Calculated properties

r²SCAN+U run on Ni₂Al₆O₁₁ (P1) finished: density = 4.29 g/cm3, decomposition energy (negative if stable) = 17 meV/atom
r²SCAN+U run on CaFeO₃ (R3̄c) finished: maximum local magnetic moment = 3.50 Bohr magnetons, Js = 0.87 T, unsigned degree of spin polarisation at EF = 100 %, ferromagnetic stabilization energy relative to the lowest competing magnetic order = 11 meV per magnetic atom; vs measured: CaFeO3 (Pnma): ordered moment 3.5 μB (for Fe, the larger of two Fe moments, in a spiral model, at 15 K, by neutron diffraction, on a powder)